Computed values

compound & symmetry & system & method & remark & top zone-centre optical mode [1/cm] & experimental value \\
\hline
ZrS$_2$ & - & sheet, under an in-plane biaxial strain of +2% & PBE & without LO-TO splitting & 319 & - \\
HfCs$_2$Br$_3$I$_3$ & R3m, #160 & - & SevenNet-l3i5 (machine-learned potential) & without LO-TO splitting & 190 & - \\
Co$_7$Mo$_3$Nb$_2$Ta & R3m, #160 & - & SevenNet-l3i5 (machine-learned potential) & without LO-TO splitting & 354 & - \\
Zn$_3$Au & Pm-3m, #221 & - & PBE & without LO-TO splitting & 191 & - \\
Ti2SiGe & P2/m & -1.5% biaxial strain in the (001) plane & PBE & without LO-TO splitting & 345 & - \\
rock-salt CsF & - & +1% (001) biaxial strain & PBEsol+D3 & without LO-TO splitting & 124 & CsF (Fm-3m): highest zone-centre phonon 127 cm⁻¹ (film, far-infrared transmission) \\
GaAgSi & F-43m, #216 & - & PET-OMat-S (machine-learned potential) & without LO-TO splitting & 206 & - \\
Mn$_3$Ta$_3$Sb$_2$ & Pmm2, #25 & - & PET-OMat-S (machine-learned potential) & without LO-TO splitting & 270 & - \\
Cd2HgZnTe4 & Cm & - & PET-OMat-S (machine-learned potential) & without LO-TO splitting & 170 & - \\
B2 CsBr & - & +1.2% (110) biaxial strain & PBEsol & without LO-TO splitting & 70 & unstrained CsBr (Pm-3m): highest zone-centre phonon 76.39 cm⁻¹ (measured phonon dispersion) \\
ScPb2TaO6 & Amm2 & -1% biaxial strain in the (001) plane & PBE & without LO-TO splitting & 739 & unstrained ScPb2TaO6 (Fm-3m): highest zone-centre phonon 823 cm⁻¹ (single crystal, Raman scattering) \\
GaInZnO$_4$ & R3m, #160 & - & SevenNet-l3i5+D3(BJ) (machine-learned potential) & without LO-TO splitting & 617 & - \\
ZrMgLi$_2$O$_4$ & I-4m2, #119 & uniaxially strained by -0.8% along [001] & r2SCAN & without LO-TO splitting & 551 & - \\
SnSi$_3$ & R-3m, #166 & - & r2SCAN & without LO-TO splitting & 500 & - \\
Mn$_2$OSe & P-4m2, #115 & - & PBEsol & without LO-TO splitting & 510 & - \\
Ge$_7$C & P3m1, #156 & - & PET-OMat-S (machine-learned potential) & without LO-TO splitting & 574 & - \\
TiSi & Cmmm, #65 & uniaxially strained by -1.6% along [001] & PET-MAD-S 1.6 (machine-learned potential) & without LO-TO splitting & 377 & - \\
W$_2$NbTaS$_4$Se$_4$ & P-6m2, #187 & +0.8% (0001) biaxial strain & PBE+D3(BJ) & without LO-TO splitting & 393 & - \\
SnTiSr$_2$O$_6$ & I4/m, #87 & in the Sr$_2$HfSnO$_6$ lattice & PBE & without LO-TO splitting & 684 & - \\
ZrHfN$_2$ & R3m, #160 & - & PET-MAD-S 1.6 (machine-learned potential) & without LO-TO splitting & 525 & - \\
ZrTiGe$_2$ & P-6m2, #187 & - & PBEsol & without LO-TO splitting & 311 & - \\
BiNaS$_2$ & R-3m, #166 & - & PET-OMat-S (machine-learned potential) & without LO-TO splitting & 252 & - \\
ThAu2 & P6/mmm & at 3 GPa & SevenNet-0 (machine-learned potential) & without LO-TO splitting & 126 & - \\
PdPtCo$_2$ & Pmmm, #47 & - & MACE-MPA-0 (machine-learned potential) & without LO-TO splitting & 203 & - \\
Bi$_2$O$_2$S & I4/mmm, #139 & - & WC & without LO-TO splitting & 468 & - \\
NbZrN$_2$ & P-6m2, #187 & - & PBE & without LO-TO splitting & 626 & - \\
Ru$_4$MoTaTi$_2$ & P4/mmm, #123 & - & PET-OMat-S (machine-learned potential) & without LO-TO splitting & 265 & - \\
LaYSc2O6 & R32 & - & SevenNet-l3i5+D3(BJ) (machine-learned potential) & without LO-TO splitting & 682 & - \\
LaTm & P-6m2, #187 & - & MACE-MPA-0 (machine-learned potential) & without LO-TO splitting & 48 & - \\
ScTaSnAs & Pmmn & - & PET-OMAD-S (machine-learned potential) & doubtful: it relaxed to a cell whose proportions differ from the given one's by over 8%; without LO-TO splitting & 267 & - \\
Hg$_2$Th & P6$_3$/mmc, #194 & - & MACE-MPA-0 (machine-learned potential) & doubtful: it relaxed to a cell whose proportions differ from the given one's by over 8%; without LO-TO splitting & 125 & - \\
PtMnSb & F-43m, #216 & - & PBEsol & without LO-TO splitting & 181 & - \\